{"formula": "monoclinic Cl5 K1 Pb2", "sg": "#14", "xc": "LAK", "remark": "without LO-TO splitting", "highest optical phonon frequency at Γ [cm-1]": 214}
{"formula": "monoclinic Ag2 Ge1 In2 Se6", "sg": "#9", "xc": "LAK", "mean atomic volume [Å³ per atom]": 28.7, "experimental value": "volume = 25.76 Å³/atom (diffraction)"}
{"formula": "orthorhombic Cs2 Ge3 Te8 Zn1", "sg": "#19", "xc": "r2SCAN+rVV10", "enthalpy of formation [eV per atom]": -0.49}
{"formula": "CeOs4P12", "sg": "Im-3", "xc": "DFT-HSE06", "mean atomic volume [Å³ per atom]": 15.3}
{"formula": "tetragonal Fe1 O4 Sb2", "sg": "#135", "xc": "rev-vdW-DF2", "mean atomic volume [Å³ per atom]": 15.4, "experimental value": "volume = 15.60 Å³/atom (diffraction)"}
{"formula": "orthorhombic O3 Pr1 Sc1", "sg": "#62", "xc": "PBE0", "lattice parameter along the a axis [Å]": 5.805, "b lattice parameter [Å]": 8.041, "cell length c [Å]": 5.608, "experimental value": "a = 5.78, b = 8.025, c = 5.608 Å (298 K, diffraction, on the paper's own axes)"}
{"formula": "CoTiO3", "sg": "R-3", "xc": "r2SCAN+D4", "spin moment of cobalt [μ_B]": 2.52, "experimental value": "ordered moment = 3.08 μB (for Co, at 1.5 K, by neutron diffraction, on a powder)"}
{"formula": "β-brass (CuZn)", "xc": "PBE0", "enthalpy of formation [eV per atom]": -0.12, "experimental value": "formation enthalpy = -24.1 kJ/mol (ordered)"}
{"formula": "bcc Fe", "sg": "Im-3m", "xc": "optB88-vdW", "net magnetic moment μ [Bohr magnetons per atom]": 2.16, "experimental value": "saturation moment per atom = 2.22 μB (ground state)"}
{"formula": "monoclinic Ga2O3", "xc": "r2SCAN0", "calculated energy gap [eV]": 5.58, "experimental value": "band gap = 4.8 eV"}
{"formula": "orthorhombic Cl2 Hg1", "sg": "#62", "xc": "DFT-PBEsol", "remark": "it relaxed far from the starting structure", "mean atomic volume [Å³ per atom]": 28.1, "experimental value": "volume = 27.37 Å³/atom (diffraction)"}
{"formula": "KAg2SbS3", "sg": "P-1", "xc": "HSE06, corrected for spin-orbit coupling", "calculated energy gap [eV]": 2.66}
{"formula": "delta-CsPbI3", "sg": "#62", "case": "on the r2SCAN+rVV10 structure", "xc": "LC-ωPBE", "calculated min. direct gap [eV]": 7.65}
{"formula": "monoclinic Ce1 Cl1 Mo1 O4", "sg": "#7", "case": "on the r2SCAN+U structure", "xc": "DFT-HSE06", "calculated energy gap [eV]": 2.73}
{"formula": "trigonal F12 H24 N6 O12 S3 Sb4", "sg": "#143", "xc": "r2SCANh", "calculated energy gap [eV]": 5.36}
{"formula": "C16 Zr2Ni", "sg": "I4/mcm", "xc": "r2SCAN-L", "enthalpy of formation [eV per atom]": -0.31, "experimental value": "formation enthalpy = -112 kJ/mol (powder, calorimetry)"}
{"formula": "cubic RbCaF3", "xc": "RPBE", "mean atomic volume [Å³ per atom]": 19.6, "experimental value": "volume = 17.56 Å³/atom (diffraction)"}
{"formula": "tetragonal La5 Si3", "sg": "#140", "xc": "DFT-PBEsol", "net magnetic moment μ [Bohr magnetons per atom]": 0.00}
{"formula": "cubic Cs", "sg": "#225", "xc": "AM05", "lattice parameter along the a axis [Å]": 7.785}
{"formula": "monoclinic Ba(IO3)2·H2O", "sg": "#15", "xc": "MS2", "mean atomic volume [Å³ per atom]": 15.0, "experimental value": "volume = 14.91 Å³/atom (diffraction)"}
{"formula": "fcc Rh", "xc": "BLYP", "shear modulus (isotropic average) [GPa]": 121, "effective isotropic Young modulus Y [GPa]": 307, "Poisson's ratio of a randomly oriented polycrystal": 0.264, "stiffness matrix element C11 [GPa]": 343, "stiffness matrix element C12 [GPa]": 153, "stiffness matrix element C13 [GPa]": 153, "experimental value": "shear modulus = 153 GPa, Young's modulus = 386 GPa (fcc), Poisson's ratio = 0.27, C11 = 413 GPa (single crystal), C12 = 194 GPa (fcc, 300 K)"}
{"formula": "alpha-MgH2", "xc": "SCAN", "lattice parameter along the a axis [Å]": 4.468, "cell length c [Å]": 2.983, "experimental value": "a = 4.52, c = 3.025 Å (β, rutile type)"}
{"formula": "chalcopyrite CuGaSe2", "sg": "I-42d", "case": "on the r2SCAN structure", "xc": "DD-r2SCANH with spin-orbit coupling", "calculated energy gap [eV]": 1.20, "experimental value": "band gap = 1.6 eV"}
{"formula": "livingstonite (HgSb4S8)", "xc": "r2SCAN0", "lattice parameter along the a axis [Å]": 21.992, "b lattice parameter [Å]": 4.232, "cell length c [Å]": 30.240, "β [degrees]": 103.37}